Calculated properties

With PBEsol, we obtain for cubic C3MoNa (space group Pm-3m, cubic) (lattice parameters set to NaMoO3 values) (remark: doubtful) an electronic DOS in a window of about ±0.2 eV centered on the Fermi energy of 0.577 states/eV per atom.
Calculations on monoclinic FeO6RuSc2 (space group C2/m, monoclinic) with r²SCAN yield an electronic DOS in a window of about ±0.2 eV centered on the Fermi energy of 0.255 states/eV per atom, a DOS spin polarization near EF of -76.75 % and a highest spin moment of any atom of 3.787 μB.
Calculations on rhombohedral perovskite LaMnO3 (AFM stacking of FM (0001) layers) with PBE yield an electronic DOS in a window of about ±0.2 eV centered on the Fermi energy of 0.240 states/eV per atom, a DOS spin polarization near EF of 82.54 % and a highest spin moment of any atom of 3.911 μB. Experimentally, LaMnO3 (orthorhombic, Pnma) has an ordered moment of 3.7 μB (for Mn, 4.2 K).
Calculations on orthorhombic C3Hf4N (space group Cmmm, orthorhombic) (+3% [100] uniaxial strain) with PBE yield an electronic DOS in a window of about ±0.2 eV centered on the Fermi energy of 0.166 states/eV per atom.
With LDA, we obtain for Au2In3Sb (space group R3m) (+2% biaxial strain in the (0001) plane) an electronic DOS in a window of about ±0.2 eV centered on the Fermi energy of 0.386 states/eV per atom.
Calculations on Ti3MoSi4 (space group Pmmm) (-1.5% biaxial strain in the (010) plane) with vdW-DF-cx yield an electronic DOS in a window of about ±0.2 eV centered on the Fermi energy of 0.606 states/eV per atom.
With r²SCAN, we obtain for C15 Fe2Zr an electronic DOS in a window of about ±0.2 eV centered on the Fermi energy of 0.574 states/eV per atom, a DOS spin polarization near EF of 5.85 %, a shear modulus (VRH average) of 85.70 GPa, an E_VRH of 212.2 GPa, an elastic stiffness constant C11 of 232.4 GPa and an elastic stiffness constant C12 of 86.32 GPa. Measurements on Fe2Zr (Fd-3m) find a shear modulus of 75.6 GPa (longitudinal and transverse sound velocities) and a Young's modulus of 186 GPa (polycrystal, sound velocities).
Calculations on monoclinic Si2TaZr (space group P21/m, monoclinic) with PBE yield an electronic DOS in a window of about ±0.2 eV centered on the Fermi energy of 0.459 states/eV per atom.
Calculations on trigonal AsIZn2 (space group P3m1, trigonal) with r²SCAN yield an electronic DOS in a window of about ±0.2 eV centered on the Fermi energy of 0.103 states/eV per atom.
Calculations on tetragonal GeSiW (space group I4mm, tetragonal) with PBEsol yield an electronic DOS in a window of about ±0.2 eV centered on the Fermi energy of 0.175 states/eV per atom and a Fermi-surface average of vF of 4.829 10⁵ m/s.
Calculations on Ba2SbNbO6 (space group Amm2) (at 7.5 GPa) with rev-vdW-DF2 yield an electronic DOS in a window of about ±0.2 eV centered on the Fermi energy of 0.216 states/eV per atom.
With LDA, we obtain for ZrTiGe2 (space group R-3m) an electronic DOS in a window of about ±0.2 eV centered on the Fermi energy of 0.268 states/eV per atom.
With r²SCAN, we obtain for monoclinic GeNi3PdSi3 (space group Pm, monoclinic) an electronic DOS in a window of about ±0.2 eV centered on the Fermi energy of 0.257 states/eV per atom.
With vdW-DF, we obtain for orthorhombic Cu2In (space group Amm2, orthorhombic) (lattice parameters set to Ag2In values) an electronic DOS in a window of about ±0.2 eV centered on the Fermi energy of 0.390 states/eV per atom.
With LDA, we obtain for hexagonal MoS4V (space group P-6m2, hexagonal) an electronic DOS in a window of about ±0.2 eV centered on the Fermi energy of 0.519 states/eV per atom and a highest spin moment of any atom of 0.000 μB.
Calculations on hexagonal Co5Ru3 (space group P-6m2, hexagonal) with revPBE yield an electronic DOS in a window of about ±0.2 eV centered on the Fermi energy of 1.063 states/eV per atom, a DOS spin polarization near EF of -44.54 % and a highest spin moment of any atom of 1.796 μB.
Calculations on monoclinic MoNbW2 (space group Pm, monoclinic) with r²SCAN yield an electronic DOS in a window of about ±0.2 eV centered on the Fermi energy of 0.390 states/eV per atom and a Fermi-surface average of vF of 7.785 10⁵ m/s.
With r²SCAN, we obtain for cubic Si2Sn (space group Fm-3m, cubic) an electronic DOS in a window of about ±0.2 eV centered on the Fermi energy of 0.535 states/eV per atom and a Fermi-surface average of vF of 12.12 10⁵ m/s.
With revPBE, we obtain for cubic double perovskite CoLa2MnO6 (space group Fm-3m, cubic) an electronic DOS in a window of about ±0.2 eV centered on the Fermi energy of 0.477 states/eV per atom, a DOS spin polarization near EF of -83.83 % and a highest spin moment of any atom of 2.822 μB.
With PBE, we obtain for trigonal BaSb2Si (space group P3m1, trigonal) an electronic DOS in a window of about ±0.2 eV centered on the Fermi energy of 0.868 states/eV per atom and a Fermi-surface average of vF of 3.385 10⁵ m/s.
With LAK, we obtain for monoclinic Mo7Ti (space group P2/m, monoclinic) an electronic DOS in a window of about ±0.2 eV centered on the Fermi energy of 0.504 states/eV per atom.
With revPBE, we obtain for orthorhombic BaSn (space group Cmcm, orthorhombic) an electronic DOS in a window of about ±0.2 eV centered on the Fermi energy of 0.344 states/eV per atom and a Fermi-surface average of vF of 4.098 10⁵ m/s.
With revPBE, we obtain for γ-AlTi an electronic DOS in a window of about ±0.2 eV centered on the Fermi energy of 0.908 states/eV per atom and a Fermi-surface average of vF of 3.667 10⁵ m/s.
With optB88-vdW, we obtain for tetragonal AsBrNaY (space group P4/mmm, tetragonal) ((001) plane strained biaxially by -3%, remaining dimensions unchanged) (remark: doubtful) an electronic DOS in a window of about ±0.2 eV centered on the Fermi energy of 0.030 states/eV per atom.